{"compound": "PbMgZnSe3", "space_group": "P3m1", "method": "PBEsol", "theoretical band gap [eV]": 1.07}
{"compound": "Nb12MoW3", "space_group": "I4/mmm", "system": "-1% biaxial strain in the (001) plane", "method": "PBEsol+DMFT", "theoretical band gap [eV]": 0.00}
{"compound": "Zr2TiWSi4", "space_group": "Pm", "method": "LDA", "density of states within about 0.2 eV of the Fermi level [states/eV per atom]": 0.548}
{"compound": "CO2-III", "space_group": "Cmce", "method": "GAM", "remark": "doubtful: it includes the strain energy of another functional's geometry", "energy relative to the P42/mnm structure [meV/atom]": 0.74}
{"compound": "CrNi6Sb", "space_group": "P4/mmm", "method": "PBEsol", "formation energy [eV/atom]": -0.08}
{"compound": "ZrPtS4", "space_group": "P2/m", "system": "+1% biaxial strain in the (100) plane", "method": "r2SCAN+D3(BJ)", "theoretical smallest direct gap [eV]": 1.132}
{"compound": "Hf2MnPt9", "space_group": "P4/mmm", "system": "spins alternating (100) planes", "method": "PBEsol", "net magnetic moment [μB/atom]": 0.00}
{"compound": "Fe4IrCoSi2", "space_group": "P-4m2", "method": "PET-OMat-S (machine-learned potential)", "volume [Å³/atom]": 11.7}
{"compound": "CuV2Se4", "space_group": "C2/m", "method": "PET-OMat-S (machine-learned potential)", "bulk modulus [GPa]": 44}
{"compound": "C6Al2Cl10N2S4", "space_group": "P-1", "system": "at 0.5 GPa", "method": "LDA", "volume [Å³/atom]": 19.5, "experiment": "C6Al2Cl10N2S4 (P-1) at ambient pressure: volume = 22.63 Å³/atom (293 K, diffraction)"}
{"compound": "VW3S3Se5", "space_group": "P3m1", "method": "MACE-MPA-0 (machine-learned potential)", "remark": "doubtful: it includes the strain energy of another functional's geometry", "formation energy [eV/atom]": -0.65}
{"compound": "PbSnMgTe3", "space_group": "C2", "method": "AK13", "onset of strong absorption (10 per μm) [eV]": 1.466, "reflectance at 589 nm [%]": 48.81, "refractive index at 589 nm": 4.978, "extinction coefficient at 589 nm": 1.779, "refractive index at 193 nm": 1.576, "extinction coefficient at 193 nm": 1.432}
{"compound": "C6H14N2Te10", "space_group": "P-1", "system": "-2.4% uniaxial strain along [100], other dimensions held", "method": "r2SCAN+D3(BJ)", "theoretical band gap [eV]": 0.84}
{"compound": "Ir3SiO8", "space_group": "Immm", "method": "PBEsol", "density of states within about 0.4 eV of the Fermi level [states/eV per atom]": 0.395}
{"compound": "BaCu2Ge", "space_group": "P63/mmc", "method": "HSE06", "density of states within about 0.2 eV of the Fermi level [states/eV per atom]": 0.268}
{"compound": "Cr2NbVO8", "space_group": "Pmmm", "method": "PET-OMat-S (machine-learned potential)", "volume [Å³/atom]": 10.9}